Cu3Au-type Ni3Pt by PBE → density of states within about 0.2 eV of the Fermi level 1.622 states/eV per atom, spin polarisation near the Fermi level -70.59 %, shear modulus (Hill average) 91.09 GPa, Young's modulus (Hill average) 237.9 GPa, elastic constant C11 281.9 GPa, elastic constant C12 165.0 GPa
half-Heusler MnPtSn (space group F-43m) by LAK → density of states within about 0.2 eV of the Fermi level 0.467 states/eV per atom, mean Fermi velocity 7.254 10⁵ m/s, spin polarisation near the Fermi level -14.30 %, largest spin moment on one atom 4.002 μB [expt.: ordered moment 3.52 μB (cubic half-Heusler, for Mn, 2 K, powder neutron diffraction)]